{"formula": "antiperovskite Ca₃NBi", "case": "at p = 2 GPa", "xc": "PBEsol", "volume [Å³ per atom]": 22.0, "lab value": "Ca3NBi (Pm-3m) at ambient pressure: volume = 23.36 Å³/atom (diffraction)"}
{"formula": "plutonium chloride PuCl₃", "sg": "P6₃/m", "case": "biaxial ε∥ = +1.5%, (0001) plane", "xc": "r2SCAN", "net magnetic moment [μB per atom]": 1.25}
{"formula": "Ti-In-Sn compound Ti₆InSn", "sg": "P6̄m2", "case": "at the lattice parameters of Ti₆InGe", "xc": "LDA", "calculated band gap [eV]": 0.00}
{"formula": "tungsten germanide WGe", "sg": "P2₁3", "case": "uniaxial strain ∥ [111]: -1.5%", "xc": "r2SCAN", "lowest optical phonon at the zone centre (negative if imaginary) [cm⁻¹]": 83.41}
{"formula": "RuNi2Ge3", "sg": "P4/mmm", "xc": "MACE-MPA-0 (machine-learned potential)", "elastic constant C11 [GPa]": 213.3, "elastic constant C12 [GPa]": 115.1, "elastic constant C13 [GPa]": 125.4, "elastic constant C33 [GPa]": 155.0, "elastic constant C44 [GPa]": -10.03}
{"formula": "KAgTiF6", "sg": "P312", "xc": "r2SCAN", "lowest optical phonon at the zone centre (negative if imaginary) [cm⁻¹]": -28.71, "mean electronic relative permittivity": 2.219, "long-wavelength refractive index (mean over directions)": 1.490, "birefringence (extraordinary less ordinary index)": -0.102}
{"formula": "Hf1 N2 O1 Zr1", "sg": "I4mm", "case": "at p = 6 GPa", "xc": "PBEsol", "remark": "without LO-TO splitting", "highest zone-center phonon frequency [cm⁻¹]": 823}
{"formula": "BPO4", "sg": "F-43m", "xc": "PBEsol", "static dielectric constant": 5.0}
{"formula": "tantalum gallium boride Ta₂GaB", "sg": "Cm", "xc": "MS-PBEl", "density of states within about 0.4 eV of the Fermi level [states/eV per atom]": 0.310}
{"formula": "scandium gallium aluminum nitride Sc₄GaAlN₆", "sg": "Amm2", "xc": "TM", "formation energy [eV per atom]": -1.49}
{"formula": "magnesium iridium rhodium germanide Mg₄IrRhGe₂", "sg": "P6̄m2", "xc": "PBEsol", "resistivity at 300 K [μΩ cm]": 12.2}
{"formula": "Sc-Ru-Zn compound Sc₂RuZn₂", "sg": "I4/mmm", "xc": "PBEsol+DMFT", "largest lasting moment of a d shell in the paramagnet [μB]": 0.053, "largest instantaneous moment of a d shell [μB]": 1.436, "mass enhancement of the quasiparticles": 1.032}
{"formula": "orthorhombic Cu₂GeSe₃", "case": "biaxial ε∥ = +1%, (001) plane", "xc": "PET-MAD-S 1.6 (machine-learned potential)", "volume [Å³ per atom]": 21.8, "lab value": "unstrained Cu2GeSe3 (Cc): volume = 21.48 Å³/atom (293 K, diffraction)"}
{"formula": "palladium copper germanide PdCu₆Ge", "sg": "P6̄m2", "xc": "PBEsol", "formation energy [eV per atom]": -0.07}
{"formula": "Y-Hf-Ru-Ir compound YHfRuIr", "sg": "I4/mmm", "xc": "HSEsol", "calculated band gap [eV]": 0.00}
{"formula": "S2 Se4 Si1 Sn2", "sg": "P3m1", "case": "at p = 1 GPa", "xc": "rVV10", "volume [Å³ per atom]": 23.6}
{"formula": "L11 PtCu", "sg": "R-3m", "case": "+4.5% biaxial strain in the (11-20) plane, other dimensions held", "xc": "MS1", "calculated band gap [eV]": 0.00}
{"formula": "K2InBiCl6", "sg": "R3", "xc": "HSE06", "calculated smallest direct gap [eV]": 3.109}
{"formula": "C15 ZrCo2", "sg": "Fd-3m", "xc": "rSCAN", "remark": "doubtful: it includes the strain energy of another functional's geometry", "formation energy [eV per atom]": -0.17, "lab value": "formation enthalpy = -107 kJ/mol (298 K, direct synthesis calorimetry)"}
{"formula": "ZrW2S5Se", "sg": "Cm", "case": "at 4.5 GPa", "xc": "HSE06", "calculated band gap [eV]": 0.00}
{"formula": "lead bismuth indium sulfide Pb₂BiInS₅", "sg": "Cmc2₁", "case": "at the lattice parameters of Ba₂BiInS₅", "xc": "vdW-DF-cx", "calculated smallest direct gap [eV]": 1.524}
{"formula": "Sr-Pd-Ag compound SrPdAg₄", "sg": "P6̄m2", "case": "biaxial ε∥ = -3%, (101̄0) plane", "xc": "r2SCAN", "lattice constant c [Å]": 4.432, "density [g/cm³]": 8.536, "mean distance to the nearest neighbour [Å]": 2.807, "shortest distance from Sr to its first shell of neighbours [Å]": 3.180, "longest distance from Sr to its first shell of neighbours [Å]": 3.641, "strain normal to the (10-10) plane [%]": 3.530}
{"formula": "Hf2 Se3 Ta1 Te3", "sg": "P3m1", "xc": "r2SCAN+D3(BJ)", "volume [Å³ per atom]": 26.6}
{"formula": "Cd2 S4 Se1 Zn3", "sg": "I4̄m2", "xc": "r2SCAN+D4", "mean electron effective mass [electron masses]": 0.17}